Simulation summary

LiGe2 (R-3m, no. 166), under uniaxial strain of +2% in the [0001] direction
functional: r²SCAN
density of states within about 0.2 eV of the Fermi level: 0.338 states/eV per atom
mean Fermi velocity: 6.905 10⁵ m/s
energy relative to the unstrained cell: 1.060 meV/atom
uniaxial stress, positive in tension: 1.038 GPa

PtNi3Nb8 (C2/m, no. 12)
functional: r²SCAN
bulk modulus: 197 GPa

Al8W (I4/mmm, no. 139), +2% biaxial (001) strain at constant perpendicular cell length
functional: HSE06
density of states within about 0.2 eV of the Fermi level: 0.423 states/eV per atom
energy relative to the unstrained cell: 9.058 meV/atom
mean in-plane stress, positive in tension: 4.400 GPa

CsBrCl6 (C2/m, no. 12)
functional: PBEsol
remark: without LO-TO splitting
highest zone-center phonon: 448 cm-1

Ca2Ta2O7 (Fd-3m), -1.6% uniaxial strain along [111]
functional: PBEsol
volume: 12.8 Å³/atom
expt.: unstrained Ca2Ta2O7 (Fd-3m): volume = 12.67 Å³/atom (diffraction)

Ge2Si3 (Imma, no. 74), +2% (010) biaxial strain
functional: Tersoff (force field)
energy relative to the unstrained cell: 9.683 meV/atom
mean in-plane stress, positive in tension: 3.579 GPa

NbZrW2C4 (P2/m)
functional: r²SCAN
lattice constant a: 5.455 Å
lattice constant b: 3.160 Å
lattice constant c: 5.475 Å
density: 11.19 g/cm³
mean distance to the nearest neighbour: 2.206 Å

FeCoAs (P4/nmm, no. 129)
functional: PBEsol
bulk modulus: 186 GPa